Computed values

compound	symmetry	system	measured	theory	remark	result
Pb7S4Se3	R-3m, no. 166	R-3m configuration, 14% heteroatomic pairs	-	PBEsol	-	ΔEf -0.6 eV/atom
Co3NiSi4	R3	-	-	r2SCAN	-	density of states N(E) averaged over approximately EF ± 0.2 eV 0.376 states/eV per atom
Nb2Co3Ag	R-3m, no. 166	under uniaxial strain of -0.5% in the [1-100] direction	-	PBE	-	average lateral strain 0.180 %
ReCl6	R-3, no. 148	uniaxial [0001] strain of -3%, laterally clamped	-	rev-vdW-DF2	-	net magnetic moment μ 0.1 Bohr magnetons per atom
In2HfZrSi2	P-3m1, no. 164	-	-	SevenNet-l3i5 (machine-learned potential)	-	V/N 20 Å3/atom
CuAl3	P-3m1, no. 164	-	-	PET-OMAD-S (machine-learned potential)	-	bulk modulus K 87 GPa
Al6P2NAs3	P31m, no. 157	-	-	LDA	-	calculated smallest valence-to-conduction band gap at the same k-point 0.609 eV
moissanite-6H (SiC)	-	shear strain of +5.4% between the [11-20] and [0001] directions	SiC (6H, P63mc): hole mass 1 m_e (p-type, Hall measurements)	GFN1-xTB (tight binding)	-	hole effective mass (harmonic mean over directions) 0.921 m_e; elastic strain energy 11.94 meV/atom; shear stress 6.260 GPa
Zr2SnPtS8	-	2D sheet	-	HSE06	-	calculated smallest valence-to-conduction band gap at the same k-point 1.815 eV
ordered Cd0.5Hg0.5Te	P-4m2, no. 115	4 GPa	-	r2SCAN	-	calculated smallest valence-to-conduction band gap at the same k-point 0.497 eV
MoAsBr	R3m, no. 160	0.5 GPa	-	r2SCAN+rVV10	-	V/N 20 Å3/atom
tetragonal BaTiO3	P4mm, no. 99	under biaxial strain of +2.4% in the (100) plane, other dimensions fixed	unstrained BaTiO3 (P4mm): highest zone-centre phonon 519 cm⁻¹ (polycrystal, Raman)	r2SCAN+D3(BJ)	without LO-TO splitting	ω_max(Γ) 576 1/cm